Simulation summary

| Crystal | Space group | Case | Functional | Remark | Result | observed |
|---|---|---|---|---|---|---|
| Co2FeAl | Fm-3m | - | BEEF-vdW | - | average DOS within approximately ±0.4 eV of the Fermi level 0.391 states/eV per atom; spin polarization near the Fermi level 6.56 %; largest atomic spin magnetic moment 2.762 μ_B | CoFe0.5Al0.5 (Pm-3m): ordered moment 2.68 μB (film, 10 nm, for Fe, 300 K, XMCD sum rules) |
| LaNiAl | P21/c | Zn-on-Al substitution, substitution level 1/8 | DFT (r2SCAN) | - | average DOS within approximately ±0.4 eV of the Fermi level 0.559 states/eV per atom | - |
| LaRhSiN | P4/nmm | neutral La vacancy, simulation box of 32 atoms | hybrid DFT (HSE06) | - | average DOS within approximately ±0.4 eV of the Fermi level 0.265 states/eV per atom | - |
| TiRuNiAl | Pmmm | Ir-on-Ru substitution, substitution level 1/8 | DFT (r2SCAN) | - | average DOS within approximately ±0.4 eV of the Fermi level 0.669 states/eV per atom | - |
| Ta2TiPt2Se10 | P1 | neutral Se vacancy (site 3 of 10), simulation box of 30 atoms | r2SCAN+D3(BJ) | - | average DOS within approximately ±0.4 eV of the Fermi level 0.339 states/eV per atom | - |
| TaVCrC2 | R3m | Si-on-C substitution (next to 3 Ta and 3 V), substitution level 1/14 | DFT (PBEsol) | - | average DOS within approximately ±0.4 eV of the Fermi level 0.626 states/eV per atom | - |
| NbB3 | C2/c | Ta-on-Nb substitution, 25% Ta doping | SCAN | - | average DOS within approximately ±0.4 eV of the Fermi level 0.229 states/eV per atom | - |
| SrLaCu2As2 | P-3m1 | Ba substituting for Sr, 1 in 4 | SG4 | - | average DOS within approximately ±0.4 eV of the Fermi level 0.401 states/eV per atom | - |
| IrCo2Al4 | R-3m | neutral Co on the Ir site, simulation box of 28 atoms | DFT (r2SCAN) | - | average DOS within approximately ±0.4 eV of the Fermi level 0.601 states/eV per atom | - |
| Pt2Pd13 | P-1 | neutral Pd vacancy (site 1 of 7), simulation box of 30 atoms | HISS | - | average DOS within approximately ±0.4 eV of the Fermi level 1.113 states/eV per atom | - |
| Nb2MoCN2 | P3m1 | neutral C vacancy, simulation box of 24 atoms | WC | - | average DOS within approximately ±0.4 eV of the Fermi level 0.399 states/eV per atom | - |
| Ti4MoC4 | I4/m | - | DFT (PBEsol) | - | average DOS within approximately ±0.4 eV of the Fermi level 0.445 states/eV per atom | - |
| Rh3Al | I4/mmm | - | r2SCAN+rVV10 | - | average DOS within approximately ±0.4 eV of the Fermi level 0.805 states/eV per atom | - |
| Ca3Ga5 | P21/m | - | r2SCAN+SOC | - | average DOS within approximately ±0.4 eV of the Fermi level 0.269 states/eV per atom | - |
| YOs3B2 | P6/mmm | neutral Os on the Y site, simulation box of 36 atoms | BEEF-vdW | - | average DOS within approximately ±0.4 eV of the Fermi level 0.569 states/eV per atom | - |
| AlB2-type NbB2 | P6/mmm | Fe substituting for Nb, 1 in 8 | DFT (PBEsol) | doubtful: this method may have relaxed the cell to another structure than the given one | average DOS within approximately ±0.4 eV of the Fermi level 0.338 states/eV per atom; spin polarization near the Fermi level -2.70 %; net spin magnetization integrated over the cell 1.673 μ_B; largest atomic spin magnetic moment 1.613 μ_B | - |
| Hf2Ta2AlC3 | P63/mmc | Zr substituting for Hf, 25% Zr | BEEF-vdW | - | average DOS within approximately ±0.4 eV of the Fermi level 0.261 states/eV per atom | - |
| PtPd3Al3Si | R3 | - | DFT (PBEsol) | - | average DOS within approximately ±0.4 eV of the Fermi level 0.260 states/eV per atom | - |
| Pt3Ag3Te8 | R-3m | Se substituting for Te (next to 1 Ag and 3 Pt), 1 in 16 | r2SCAN-L | - | average DOS within approximately ±0.4 eV of the Fermi level 0.532 states/eV per atom | - |
| Ta2NbIr | P42/mmc | - | DFT (PBEsol) | - | average DOS within approximately ±0.4 eV of the Fermi level 0.638 states/eV per atom | - |
| FeCu2Al4 | I4/mmm | - | DFT (r2SCAN) | - | average DOS within approximately ±0.4 eV of the Fermi level 0.456 states/eV per atom | - |
| NiCu2Al2 | R3m | neutral Al on the Cu site (next to 3 Al, 6 Cu and 3 Ni), simulation box of 35 atoms | DFT (PBEsol) | - | average DOS within approximately ±0.4 eV of the Fermi level 0.474 states/eV per atom | - |
| Sr2Rh5Zn5 | Pmmm | neutral Rh vacancy (next to 3 Rh and 5 Zn), simulation box of 24 atoms | SOGGA | - | average DOS within approximately ±0.4 eV of the Fermi level 0.604 states/eV per atom | - |
| Ca3Cu4Si2 | C2/m | - | optB88-vdW | - | average DOS within approximately ±0.4 eV of the Fermi level 0.460 states/eV per atom | - |
| Ca3RhZn3 | P-1 | Al-on-Zn substitution (3-fold site), substitution level 1/12 | DFT (r2SCAN) | - | average DOS within approximately ±0.4 eV of the Fermi level 0.577 states/eV per atom | - |
| fluorite-type NiSi2 | - | Be-on-Ni substitution, substitution level 1/8 | DFT (LDA) | - | average DOS within approximately ±0.4 eV of the Fermi level 0.284 states/eV per atom | - |
| IrCu2Al9 | P4/mmm | - | optB88-vdW | - | average DOS within approximately ±0.4 eV of the Fermi level 0.322 states/eV per atom | - |
| Mg5ZnIn2 | C2/m | neutral In on the Mg site (next to 4 In, 6 Mg and 2 Zn), simulation box of 32 atoms | hybrid DFT (HSE06) | - | average DOS within approximately ±0.4 eV of the Fermi level 0.333 states/eV per atom | - |
| TaNbMo5P7 | P3m1 | - | DFT (r2SCAN) | - | average DOS within approximately ±0.4 eV of the Fermi level 0.414 states/eV per atom | - |
| Cu2In3 | P-3m1 | - | hybrid DFT (HSE06) | - | average DOS within approximately ±0.4 eV of the Fermi level 0.293 states/eV per atom | - |
| Mg15Mn | P-6m2 | neutral Mg vacancy (site 2 of 5), 48-atom cell | PBEsol+SOC | - | average DOS within approximately ±0.4 eV of the Fermi level 0.459 states/eV per atom; net spin magnetization integrated over the cell 11.29 μ_B; largest atomic spin magnetic moment 3.671 μ_B; magnitude of the largest atomic orbital magnetic moment 0.024 μ_B | - |
| Ca2CuO3 | Immm | - | vdW-DF-cx | - | average DOS within approximately ±0.4 eV of the Fermi level 0.129 states/eV per atom | - |